hexagonal CuNi (space group P$\bar{6}$m2); PBEsol; mean atomic volume 10.8 Å³/atom
hexagonal Al$_5$Mo (space group P6$_3$22); PBEsol (remark: doubtful: it includes the strain energy of another functional's geometry); formation energy per atom -0.24 eV atom⁻¹
AlO3Ti (space group R3c, #161); HSE06; calculated band gap 0.00 eV
monoclinic Mo$_2$TiWTe$_8$ (space group Cm), +1.5% biaxial strain parallel to (100), zero out-of-plane strain; rev-vdW-DF2; density of electronic states g(E) within roughly 0.4 eV on either side of the Fermi level 0.429 states/eV per atom; average in-plane stress (tensile positive) 1.977 GPa
wurtzite AlN (space group P63mc), -0.8% uniaxial strain along [0001]; r2SCAN; CBM effective mass 0.31 m_0
KCdSb (space group P4/nmm); r2SCAN (remark: without LO-TO splitting); ω$_{max}$(Γ) 146 1/cm
hexagonal lanthanum oxide (space group P$\bar{3}$m1), -0.75% equibiaxial strain in (10$\bar{1}$0); r2SCAN+D4 (remark: doubtful); orientationally averaged effective hole mass (harmonic average) 1.540 m_0
tetragonal ordered Ge$_{0.25}$Si$_{0.75}$ (space group P$\bar{4}$m2); PBEsol; mean atomic volume 20.6 Å³/atom
Cd4Hg2SeSTe4 (space group C2, no. 5); r2SCAN; formation energy per atom -0.46 eV atom⁻¹
hexagonal carbon dioxide (CO$_2$) (space group P6$_2$22), pressure: 6 GPa; CHGNet 0.3.0+D3(BJ) (machine-learned potential); mean atomic volume 7.9 Å³/atom; vs experiment: CO2 (Pa-3) at ambient pressure: volume 14.82 Å³/atom (150 K, diffraction)
alpha-silicon nitride (space group P31c); PBEsol; mean atomic volume 10.5 Å³/atom; vs experiment: volume 10.49 Å³/atom (diffraction)
orthorhombic ordered RbCl$_{0.6}$Br$_{0.4}$ (space group Immm), +1% equibiaxial strain in (001); PBEsol; longest Rb–X distance (X = first-shell neighbor) 3.420 angstrom; out-of-plane strain ε$_⊥$ for the (001) orientation -0.817 %
rhombohedral NbTaAg$_2$O$_6$ (space group R3), +2% equibiaxial strain in (0001); PBEsol; out-of-plane strain ε$_⊥$ for the (0001) orientation -2.160 %
orthorhombic lead zirconate (PbZrO$_3$) (space group Amm2); GLLB-SC; CBM effective mass 0.41 m_0
PtSnS$_2$Se$_2$, sheet; PBE; ionisation energy 5.93 eV
tetragonal magnesium chloride (MgCl$_2$) (space group P4$_2$/mnm), +2% equibiaxial strain in (001); PBE+D3; orientationally averaged effective hole mass (harmonic average) 1.586 m_0; strain energy per atom 3.448 meV atom⁻¹; average in-plane stress (tensile positive) 1.181 GPa
monoclinic Ni$_2$BaAs$_2$ (space group C2/m), -0.8% equibiaxial strain in (001); PBEsol; longest Ni–X distance (X = first-shell neighbor) 2.378 angstrom; out-of-plane strain ε$_⊥$ for the (001) orientation 0.596 %
rhombohedral ordered In$_{1.5}$Ga$_{0.5}$O$_3$ (space group R32), ordered, space group R32, 38% unlike pairs; PBEsol+D3(BJ) (remark: doubtful: it includes the strain energy of another functional's geometry); energy relative to the ordered R3 structure 1.018 meV atom⁻¹
Sb2SSeTe, two-dimensional crystal, ε_biax = +1.5% in plane; PBE+D3(BJ); strain energy per atom 3.548 meV atom⁻¹; avg. in-plane σ$_{2D}$ (tension > 0) 1.303 N/m
Cd2STe (space group P4/mmm); HSE06; calculated band gap 0.00 eV
monoclinic Hf$_2$ScAlO$_7$ (space group C2); optB88-vdW (remark: doubtful); CBM effective mass 2.00 m_0
hexagonal TiCo$_4$Ge (space group P$\bar{6}$m2); PBEsol; density of electronic states g(E) within roughly 0.2 eV on either side of the Fermi level 1.021 states/eV per atom
cubic HfZrPb$_2$O$_6$ (space group Fm$\bar{3}$m); PBEsol; density 9.228 g cm⁻³; average nearest-neighbor distance 2.228 angstrom; lattice parameter a 8.250 angstrom; mean distance d$_{avg}$ of the 6 nearest atoms from the Hf site 2.053 angstrom
Ba2TiSnO6 (space group P4/mmm); rigid-ion Morse (force field); Voigt–Reuss–Hill shear modulus 91.55 GPa; Young's modulus (Voigt–Reuss–Hill average) 230.1 GPa; elastic stiffness constant C$_{11}$ 246.7 GPa; elastic stiffness constant C$_{12}$ 109.7 GPa; elastic stiffness constant C$_{13}$ 113.5 GPa; elastic stiffness constant C$_{33}$ 253.2 GPa
zinc-blende indium phosphide (space group F$\bar{4}$3m); PBE; mean atomic volume 26.4 Å³/atom; vs experiment: volume 25.27 Å³/atom (diffraction)
InGa2Al3N6 (space group Cm), +3% uniaxial strain along [100]; PBEsol; orientationally averaged effective hole mass (harmonic average) 0.549 m_0; strain energy per atom 8.481 meV atom⁻¹; axial stress under uniaxial loading (tensile positive) 8.287 GPa
hexagonal In$_3$FeY$_7$Er$_3$ (space group P6$_3$/mmc); PBE (remark: 4f levels left out); calculated gap between occupied and unoccupied bands at the sampled k-points (may overestimate the band gap, reported as 0 below 0.1 eV) 0.00 eV
monoclinic Mo$_3$WSe$_2$Te$_6$ (space group Pm), +1% equibiaxial strain in (001); rev-vdW-DF2; calculated band gap 0.67 eV
hexagonal ordered W$_{0.5}$Mo$_{0.5}$S$_2$ (space group P$\bar{6}$m2); HSE06@PBE; calculated band gap 1.39 eV; vs experiment: W0.5Mo0.5S2 (alloy, P63/mmc): band gap 1.4 eV (photoluminescence at ambient conditions)
tetragonal RuHfSr$_2$O$_6$ (space group I4/m), constrained to the Sr$_2$TiRuO$_6$ lattice; PBEsol (remark: doubtful); highest spin moment of any atom 1.009 μ_B
cubic PdPtSi (space group F$\bar{4}$3m); rev-vdW-DF2; density of electronic states g(E) within roughly 0.2 eV on either side of the Fermi level 0.469 states/eV per atom; average Fermi velocity 6.240 10⁵ m/s
tetragonal NbNO (space group I4$_1$md); PBEsol; density 5.237 g cm⁻³; average nearest-neighbor distance 1.935 angstrom; lattice parameter a 3.908 angstrom; c 10.21 angstrom; minimum nearest-neighbour distance for Nb 1.921 angstrom